[PBEsol] NiAs-type chromium antimonide, (10-10) biaxial strain, ε = +1.2%: near-Fermi-level density of states (DOS, window half-width ≈ 0.2 eV) = 0.577 states/eV per atom, average Fermi velocity = 4.603 10⁵ m/s, near-EF spin polarization = 23.29 %, maximum site-projected spin moment = 2.685 μ_B, energy difference ΔE with respect to the unstrained lattice = 2.338 meV/atom, mean in-plane stress (negative in compression) = 1.594 GPa; vs lab value: unstrained CrSb (B8_1 (NiAs type), P63/mmc): ordered moment = 2.7 μB (for Cr, given as 2S, below Neel point, neutron diffraction)
[LAK] BaMg2Pb [P4/mmm]: near-Fermi-level density of states (DOS, window half-width ≈ 0.2 eV) = 0.562 states/eV per atom, average Fermi velocity = 5.645 10⁵ m/s
[PBE] elpasolite F6KRb2V, under uniaxial strain of -3.6% in the [111] direction: near-Fermi-level density of states (DOS, window half-width ≈ 0.2 eV) = 0.739 states/eV per atom, near-EF spin polarization = 100 %, maximum site-projected spin moment = 1.638 μ_B, energy difference ΔE with respect to the unstrained lattice = 1.790 meV/atom, σ (uniaxial, tension positive) = -1.076 GPa
[PBE] BaLi2 [P6/mmm]: near-Fermi-level density of states (DOS, window half-width ≈ 0.2 eV) = 0.785 states/eV per atom, average Fermi velocity = 4.239 10⁵ m/s
[PBEsol] Hf2Zr2WC5 [R-3m], +0.5% biaxial strain in the (0001) plane: near-Fermi-level density of states (DOS, window half-width ≈ 0.2 eV) = 0.231 states/eV per atom, energy difference ΔE with respect to the unstrained lattice = 0.984 meV/atom, mean in-plane stress (negative in compression) = 2.652 GPa
[PBEsol] Nb2W3C2N3 [P-6m2], +1% biaxial strain in the (0001) plane: near-Fermi-level density of states (DOS, window half-width ≈ 0.2 eV) = 0.260 states/eV per atom
[vdW-DF-cx] double perovskite barium iron molybdate: near-Fermi-level density of states (DOS, window half-width ≈ 0.2 eV) = 0.209 states/eV per atom, near-EF spin polarization = -100 %, maximum site-projected spin moment = 3.697 μ_B; vs lab value: ordered moment = 4.1 μB (for Fe, 10 K, neutron powder diffraction)
[PBEsol] BCdZn3 [P6/mmm], at 6 gigapascals (remark: doubtful): near-Fermi-level density of states (DOS, window half-width ≈ 0.2 eV) = 0.269 states/eV per atom
[r2SCAN] InMg2Pd [F-43m]: near-Fermi-level density of states (DOS, window half-width ≈ 0.2 eV) = 0.233 states/eV per atom, average Fermi velocity = 11.70 10⁵ m/s
[PBEsol] L10 MnNi [P4/mmm]: near-Fermi-level density of states (DOS, window half-width ≈ 0.2 eV) = 0.660 states/eV per atom, average Fermi velocity = 3.574 10⁵ m/s, near-EF spin polarization = -57.62 %, maximum site-projected spin moment = 3.721 μ_B
[PBEsol] AgAu2Sn [P-6m2]: near-Fermi-level density of states (DOS, window half-width ≈ 0.2 eV) = 0.509 states/eV per atom, average Fermi velocity = 7.573 10⁵ m/s, second-order elastic constant C11 = 88.25 GPa, second-order elastic constant C12 = 102.3 GPa, second-order elastic constant C13 = 89.06 GPa, second-order elastic constant C33 = 146.9 GPa
[TPSS] AlBi4CdSr2 [I-4m2], (001) biaxial strain, ε = -1.5%: near-Fermi-level density of states (DOS, window half-width ≈ 0.2 eV) = 0.236 states/eV per atom
[PBE] HfMo2N3 [P-3m1]: near-Fermi-level density of states (DOS, window half-width ≈ 0.2 eV) = 0.525 states/eV per atom
[WC] HfMoN2 [P3m1]: near-Fermi-level density of states (DOS, window half-width ≈ 0.2 eV) = 0.485 states/eV per atom
[r2SCAN] CrNiSe2 [P-3m1], at 2.5 GPa: near-Fermi-level density of states (DOS, window half-width ≈ 0.2 eV) = 0.286 states/eV per atom, average Fermi velocity = 3.717 10⁵ m/s, near-EF spin polarization = 93.67 %, maximum site-projected spin moment = 3.158 μ_B
[PBEsol] AlCuNi [P3m1]: near-Fermi-level density of states (DOS, window half-width ≈ 0.2 eV) = 0.532 states/eV per atom, average Fermi velocity = 4.926 10⁵ m/s, GH = 58.51 GPa, E_VRH = 155.4 GPa, second-order elastic constant C11 = 230.8 GPa, second-order elastic constant C12 = 107.3 GPa
[PBEsol] AgY [Pm-3m]: near-Fermi-level density of states (DOS, window half-width ≈ 0.2 eV) = 0.650 states/eV per atom, average Fermi velocity = 5.443 10⁵ m/s
[PBE+D3] GaNaSSe [P3m1]: near-Fermi-level density of states (DOS, window half-width ≈ 0.2 eV) = 0.586 states/eV per atom
[r2SCAN] θ-dinickel silicide, at 6 gigapascals: near-Fermi-level density of states (DOS, window half-width ≈ 0.2 eV) = 0.530 states/eV per atom
[PBEsol] AlFeLa2O6 [P4/mmm]: near-Fermi-level density of states (DOS, window half-width ≈ 0.2 eV) = 0.259 states/eV per atom, near-EF spin polarization = -58.04 %, maximum site-projected spin moment = 2.201 μ_B
[r2SCAN] rhodium ditelluride [Pnnm], under uniaxial strain of +1% in the [010] direction (remark: doubtful: the average over energy may be far from the value at the Fermi level itself, and can even change the other way): near-Fermi-level density of states (DOS, window half-width ≈ 0.2 eV) = 0.746 states/eV per atom
[rev-vdW-DF2] TaWSe3Te [P3m1], -1% uniaxial strain along [1-100]: near-Fermi-level density of states (DOS, window half-width ≈ 0.2 eV) = 0.634 states/eV per atom, energy difference ΔE with respect to the unstrained lattice = 1.027 meV/atom, σ (uniaxial, tension positive) = -1.230 GPa
[LDA] ordered Sn0.5Ge0.5Pb3 [P-42m], (001) biaxial strain, ε = +1.5%: near-Fermi-level density of states (DOS, window half-width ≈ 0.2 eV) = 0.265 states/eV per atom
[PBE] Ag2Bi [R-3m]: near-Fermi-level density of states (DOS, window half-width ≈ 0.2 eV) = 0.308 states/eV per atom, average Fermi velocity = 10.80 10⁵ m/s
[PBEsol] MnFeCo4Ni2 [P3m1], +1% biaxial strain in the (0001) plane: near-Fermi-level density of states (DOS, window half-width ≈ 0.2 eV) = 1.138 states/eV per atom, near-EF spin polarization = -29.73 %, maximum site-projected spin moment = 2.324 μ_B, energy difference ΔE with respect to the unstrained lattice = 3.257 meV/atom, mean in-plane stress (negative in compression) = 4.793 GPa
[PBEsol] PdPtSn8 [C222], under uniaxial strain of +1.5% in the [100] direction: near-Fermi-level density of states (DOS, window half-width ≈ 0.2 eV) = 0.379 states/eV per atom, energy difference ΔE with respect to the unstrained lattice = 1.450 meV/atom, σ (uniaxial, tension positive) = 1.313 GPa
[PBEsol] C5Si4V [Imm2], lattice parameters set to NbSi4C5 values: near-Fermi-level density of states (DOS, window half-width ≈ 0.2 eV) = 0.304 states/eV per atom, near-EF spin polarization = 89.79 %, maximum site-projected spin moment = 0.686 μ_B
[PBEsol] Ac4CuGe2Hg [R-3m], lattice parameters set to LiAc4HgGe2 values: near-Fermi-level density of states (DOS, window half-width ≈ 0.2 eV) = 0.963 states/eV per atom
[PBE] B2FeNi [Pmn2_1], sheared by +6.75% between the [001] and [010] axes (remark: doubtful): near-Fermi-level density of states (DOS, window half-width ≈ 0.2 eV) = 0.404 states/eV per atom
[vdW-DF-cx] Cd3Se4Sn [Cmmm], lattice parameters set to Cd3ZnSe4 values: near-Fermi-level density of states (DOS, window half-width ≈ 0.2 eV) = 0.143 states/eV per atom
[PW91] epsilon-FeSi-type nickel monosilicide, (001) biaxial strain, ε = +1.2%: near-Fermi-level density of states (DOS, window half-width ≈ 0.2 eV) = 0.330 states/eV per atom
[PBEsol] cupric oxide [P4_2/mmc], (100) biaxial strain, ε∥ = +4.5%, ε⊥ = 0: near-Fermi-level density of states (DOS, window half-width ≈ 0.2 eV) = 0.573 states/eV per atom, average Fermi velocity = 2.898 10⁵ m/s, energy difference ΔE with respect to the unstrained lattice = 48.83 meV/atom, mean in-plane stress (negative in compression) = 15.63 GPa